DFT results

* trigonal Na₂TeO (P31m), point defect N_O (next to 3 Na and 1 Te), 11.1% N substitution: PBE (remark: doubtful: the moment doesn't fit the electron count, so bands are partly filled on this k-mesh) cell spin magnetic moment 1.121 μB, largest on-site spin moment 0.455 μB
* monoclinic ZrSnS₂Se₂ (Pm), two-dimensional (2D) nanosheet, layer count 1: HSE06 (remark: doubtful) CBM depth below vacuum 6.0 eV
* TaW2Si6 (Fmmm), neutral W vacancy, 27-atom cell, from the pure elements: PBE defect formation enthalpy ΔHf 3.7 eV
* tetragonal ThGeTe (I4/mmm): r2SCAN (remark: doubtful) DOS within ~0.4 eV of EF 0.209 states/eV per atom
* CaGe2O5 (P-1), neutral O vacancy (site 5 of 5), 32-atom cell, from the pure elements: PBE defect formation enthalpy ΔHf 3.6 eV
* monoclinic BiAsSb₆Se₁₂ (Pm): PBE+D3(BJ) average nearest-neighbor distance around Bi (CN = 6) 2.934 Å, average nearest-neighbor distance around As (CN = 6) 2.785 Å
* monoclinic In₃Al₂GaZn₃O₁₂ (Cm): PBEsol InGaZnO₄–InAlZnO₄ mixing energy (R3m endmembers as reference) -1.451 meV atom⁻¹
* MgO, film with its surfaces parallel to the (101̄0) planes, around 12 angstroms thick, outermost magnesium swapped out for zinc: WC CBM depth below vacuum 3.4 eV
* HfSi (P63/mmc), (10-10) surface, 12.9 Å film: PET-OMat-S (machine-learned potential) surface energy σ 1.3 J m⁻²
* tetragonal NaMnSb (P4/nmm), (100) surface, 4.3 Å thick layer: PBEsol (remark: not the ground state) calculated energy gap 0.0 eV
* cubic Na₂Te (Fm3̄m): PBE (remark: doubtful: it includes the strain energy of another functional's geometry) formation enthalpy -0.9 eV atom⁻¹ [lab value: formation enthalpy = -349.4 kJ/mol (298 K)]
* orthorhombic MnP (Pnma), (001) surface, 8.8 Å film: PBE DOS within ~0.2 eV of EF 0.638 states/eV per atom, degree of spin polarisation around EF -37.80 %, largest on-site spin moment 2.344 μB
* trigonal Ga₃Al₃P₂As₄ (P3m1): PET-MAD-S 1.6 (machine-learned potential) single-crystal elastic constant C44 35.24 GPa, Poisson's ratio (Hill) 0.248, hardness (Vickers, empirical estimate) 6.490 GPa
* PtNi4 (C2/m), (100) surface, 10.8 Å film: MACE-MPA-0 (machine-learned potential) surface energy σ 2.3 J m⁻²
* hexagonal Cu₃Sn (P6₃/mmc), (0001) surface, 6.3 Å thick layer: BLYP (remark: doubtful: the k-mesh, or the interpolation on it, may be too coarse) work function φ 4.3 eV
* monoclinic IrPtSi₂ (P2₁/m), (010) surface, 7.1 Å thick layer: LDA DOS within ~0.2 eV of EF 0.445 states/eV per atom
* tetragonal CeFeCoGe₂ (I4̄m2): PBE cell volume per atom 17 Å³/atom
* rhombohedral CdSnS₂ (R3m), two-dimensional (2D) nanosheet, layer count 1: PBE+D3(BJ) effective mass of electrons 0.29 m_e
* rhombohedral InGaSe₂ (R3m): PET-OMat-S+D3(BJ) (machine-learned potential) formation enthalpy -0.5 eV atom⁻¹
* orthorhombic Hf₂ZrTi₂N₅ (Imm2): r²SCAN+rVV10 DOS within ~0.2 eV of EF 0.349 states/eV per atom
* trigonal YAl₂N₃ (P3̄m1), (101̄0) surface, 13.4 Å thick layer: HSEsol CBM depth below vacuum 1.7 eV
* spinel ZnRh₂O₄: MACE-MPA-0 (machine-learned potential) cell volume per atom 12 Å³/atom [lab value: volume = 11.12 Å³/atom (diffraction)]
* orthorhombic TiTaW₂ (Cmm2): PET-OMAD-S (machine-learned potential) cell volume per atom 16 Å³/atom
* orthorhombic NbWTi₂O₈ (Immm): PBEsol cell volume per atom 11 Å³/atom
* tetragonal B₄AsPSb₂ (P4̄2m): PBEsol cell volume per atom 15 Å³/atom
* trigonal TaWS₃Te (P3m1), point defect v_W⁰, supercell of 24 atoms: rev-vdW-DF2 mean outward displacement of first-shell atoms from the defect site -0.101 Å, largest host-atom relaxation distance 0.288 Å
* MgZnCl4 (C2/m), Ga substituting for Zn, 16.7% Ga: PBE+D3(BJ) calculated largest gap near EF 2.454 eV, calculated HOMO-LUMO energy gap ΔEHL 0.302 eV
* orthorhombic PdGe, (010) surface, 7.0 Å thick layer: PBEsol surface energy σ 1.4 J m⁻²
* tetragonal CsRb₂TaO₈ (I4̄2m): r2SCAN formation enthalpy -1.6 eV atom⁻¹
* hexagonal MnNiGe (P6₃/mmc), (112̄0) surface, 4.1 Å thick layer: PBE surface energy σ 1.4 J m⁻²
* rhombohedral SnSi₁₃ (R3): PBEsol calculated largest gap near EF 0.472 eV, calculated HOMO-LUMO energy gap ΔEHL 0.472 eV
* rhombohedral BiSbSTe₂ (R3m), two-dimensional (2D) nanosheet, layer count 1: PBE+D3(BJ) calculated energy gap 0.9 eV